{"compound": "lithium aluminium oxide (LiAlO2)", "space_group": "P4mm, tetragonal", "system": "cell parameters taken from LiGaO2", "method": "DFT (LDA)", "calculated energy gap [eV]": 0.56}
{"compound": "Ba2 Nb1 O6 Ti1", "space_group": "P4/mmm, tetragonal", "system": "pressurized to 7.5 GPa", "method": "DFT-r2SCAN", "calculated energy gap [eV]": 0.00}
{"compound": "cubic BaTiO3", "space_group": "Pm-3m", "method": "GW (G0W0 from PBE)", "calculated energy gap [eV]": 3.02, "experimental value": "band gap 3.41 eV (thermal gap from high-temperature equilibrium conductivity (above 600 C), conductivity minimum vs PO2)"}
{"compound": "Co1 Fe1", "space_group": "P-6m2, hexagonal", "system": "cell parameters taken from TiCo", "method": "DFT-PBEsol", "calculated energy gap [eV]": 0.00, "experimental value": "unstrained Co1 Fe1 (phase not stated): band gap 0 eV (metallic, no gap)"}
{"compound": "Au3 Cs1 O2", "space_group": "P-3m1, trigonal", "system": "-0.75% (10-10) biaxial strain", "method": "HSE06@PBE", "calculated energy gap [eV]": 2.83}
{"compound": "Cd6 S3 Se1 Te2", "space_group": "P3m1, trigonal", "system": "+4.5% (0001) biaxial strain", "method": "DFT-PBE", "calculated energy gap [eV]": 0.21}
{"compound": "HfGeO4", "space_group": "P-4m2", "system": "at 3 GPa", "method": "PBE0@PBE", "calculated energy gap [eV]": 3.51}
{"compound": "γ-copper monobromide", "system": "[110] axis strained uniaxially by +1.6%", "method": "TASK", "calculated energy gap [eV]": 1.68, "experimental value": "unstrained CuBr (zinc blende, F-43m): band gap 3.05 eV (298 K)"}
{"compound": "Ba2 Cu3 O7 Y1", "space_group": "Pmmm, orthorhombic", "system": "-4.5% biaxial (010) strain at constant perpendicular cell length", "method": "r2SCAN+rVV10", "calculated energy gap [eV]": 0.00}
{"compound": "thortveitite-type indium pyrosilicate", "system": "pressurized to 6 GPa", "method": "DFT (LDA)", "calculated energy gap [eV]": 3.08}
{"compound": "Ge1 O6 Si2", "space_group": "C222, orthorhombic", "system": "ε = -2.25% along [001], all other strain components zero", "method": "DFT-PBEsol", "calculated energy gap [eV]": 4.73}
{"compound": "lutetium orthoaluminate (LuAlO3)", "space_group": "R-3c, rhombohedral", "method": "DFT-PBE", "calculated energy gap [eV]": 5.06}
{"compound": "ordered Ga0.25Al0.75Sb", "space_group": "P-4m2, tetragonal", "system": "pressurized to 2 GPa", "method": "TPSS", "calculated energy gap [eV]": 1.00}
{"compound": "Cl1 Pb1 Sb1", "space_group": "P3m1, trigonal", "method": "SCAN", "calculated energy gap [eV]": 0.00}
{"compound": "Ni6 Si1 Te2", "space_group": "I4mm, tetragonal", "method": "r2SCAN+rVV10", "calculated energy gap [eV]": 0.00}
{"compound": "Fe3 Ni2 Pt1", "space_group": "C2/m, monoclinic", "system": "+2% (001) biaxial strain", "method": "DFT-PBE", "calculated energy gap [eV]": 0.00}
{"compound": "H5 K3 Zn1", "space_group": "I4/mcm, tetragonal", "system": "+1.5% biaxial (001) strain at constant perpendicular cell length", "method": "HSE06@PBE", "calculated energy gap [eV]": 4.80}
{"compound": "ordered InAs0.75Sb0.25", "space_group": "Fmm2, orthorhombic", "method": "r2SCANh", "calculated energy gap [eV]": 0.49}
{"compound": "2H-AgGaO2", "space_group": "P63/mmc", "system": "-1.2% biaxial strain in the (0001) plane", "method": "HSE06@PBE", "calculated energy gap [eV]": 1.78, "experimental value": "unstrained AgGaO2 (R-3m): optical gap 2.38 eV (optical onset)"}
{"compound": "WCrN2", "space_group": "P-3m1", "method": "DFT-r2SCAN", "remark": "doubtful", "calculated energy gap [eV]": 0.00}
{"compound": "antimony sulfochloride (SbSCl)", "space_group": "Pnma, orthorhombic", "method": "HSE06@PBE", "calculated energy gap [eV]": 2.25}
{"compound": "B1 C2 Ta1", "space_group": "P63mc, hexagonal", "system": "cell parameters taken from BVC2", "method": "DFT-PBEsol", "calculated energy gap [eV]": 0.00}
{"compound": "wurtzite beryllium monoxide", "method": "HSE06@PBE", "calculated energy gap [eV]": 9.51, "experimental value": "band gap 10.5 eV (300 K, average over anisotropy)"}
{"compound": "Se1 Te1 W1", "space_group": "P-3m1, trigonal", "method": "HSE06@PBE", "calculated energy gap [eV]": 1.09}
{"compound": "ordered Ge0.125Si0.875", "space_group": "R3, rhombohedral", "system": "-4.5% biaxial (0001) strain at constant perpendicular cell length", "method": "DFT-PBEsol", "calculated energy gap [eV]": 0.00}
{"compound": "Cd2 In1 O6 V1", "space_group": "C2/m, monoclinic", "method": "DFT-PBEsol", "calculated energy gap [eV]": 1.15}
{"compound": "Al3 La2 O9 Y1", "space_group": "P4/mmm, tetragonal", "method": "DFT (LDA)", "calculated energy gap [eV]": 3.01}
{"compound": "Bi1 In5 Sb4", "space_group": "Imm2, orthorhombic", "system": "-0.75% (001) biaxial strain", "method": "DFT-PBE", "calculated energy gap [eV]": 0.00}
{"compound": "Bi2FeAlO6", "space_group": "P4/mmm", "system": "at 12 GPa", "method": "LAK", "remark": "doubtful: the run may have ended in a false, metastable or unconverged electronic or spin state", "calculated energy gap [eV]": 0.00}
{"compound": "Ga2PCl", "space_group": "P-6m2", "method": "DFT-r2SCAN", "calculated energy gap [eV]": 1.13}
{"compound": "ordered Mg0.5Zn0.5Te", "space_group": "R3m, rhombohedral", "system": "[11-20] axis strained uniaxially by -0.5%", "method": "HSE06@PBE", "calculated energy gap [eV]": 2.16}
{"compound": "ferroelectric LiTaO3", "space_group": "R3c", "system": "+1.5% biaxial strain in the (0001) plane", "method": "DFT (LDA)", "calculated energy gap [eV]": 3.63, "experimental value": "unstrained LiTaO3 (R3c): band gap 4.8 eV (powder, UV-vis diffuse reflectance)"}